Simulation summary

Within DFT (PBEsol), Ca2Ir2Si (space group C2/c, No. 15) (compare: elements) is found to have a V_PBEsol of 19.83 Å^3/atom and an E_f (PBEsol) of -0.708 eV per atom. When it is measured, the volume is 20.21 Å³/atom (diffraction).
Within DFT (PBEsol), Mg2NCl (space group R-3m, No. 166) (compare: mixture) is found to have a V_PBEsol of 13.88 Å^3/atom and an E_f (PBEsol) of -1.242 eV per atom.
Mg3Rh2Cu (space group Cmmm, No. 65) (compare: elements) was studied in DFT (PBEsol), where its V_PBEsol equals 14.66 Å^3/atom and its E_f (PBEsol) equals -0.341 eV per atom.
Zr2Ge (space group I4/mcm, No. 140) (compare: mixture) was studied in DFT (PBEsol), where its V_PBEsol equals 19.43 Å^3/atom and its E_f (PBEsol) equals -0.809 eV per atom.
HfVSi (space group P4/nmm, No. 129) (compare: elements) was studied in DFT (PBEsol), where its V_PBEsol equals 15.54 Å^3/atom and its E_f (PBEsol) equals -0.776 eV per atom.
Ga2GeSe (space group I-42d, No. 122) (compare: mixture) was studied in DFT (PBEsol), where its V_PBEsol equals 23.60 Å^3/atom and its E_f (PBEsol) equals -0.265 eV per atom.
CuBeGaSe3 (space group Cm, No. 8) (compare: mixture) was studied in DFT (PBEsol), where its V_PBEsol equals 19.82 Å^3/atom and its E_f (PBEsol) equals -0.546 eV per atom.
Y3InN (space group Pm-3m, No. 221) (compare: mixture) was studied in DFT (PBEsol), where its V_PBEsol equals 21.58 Å^3/atom and its E_f (PBEsol) equals -1.126 eV per atom.
Ni3In2Se2 (space group R-3m, No. 166) (compare: mixture) was studied in DFT (PBEsol), where its V_PBEsol equals 16.58 Å^3/atom, its E_f (PBEsol) equals -0.352 eV per atom and its maximum atomic moment m_max at the PBEsol level equals 0.00 μB.
SbSe2 (space group C2/m) (compare: mixture) was studied in DFT (PBEsol), where its V_PBEsol equals 26.13 Å^3/atom and its E_f (PBEsol) equals -0.211 eV per atom.
TiGeO4 (space group I4_1md, No. 109) (compare: mixture) was studied in DFT (PBEsol), where its V_PBEsol equals 9.91 Å^3/atom and its E_f (PBEsol) equals -2.384 eV per atom.
Within DFT (PBEsol), CsCl-type IrGa (space group Pm-3m) (compare: structure) is found to have a V_PBEsol of 13.77 Å^3/atom and an E_f (PBEsol) of -0.399 eV per atom. In experiments on it, the volume is 13.55 Å³/atom (diffraction) and the formation enthalpy is -0.4488 eV/atom (298 K, direct synthesis calorimetry).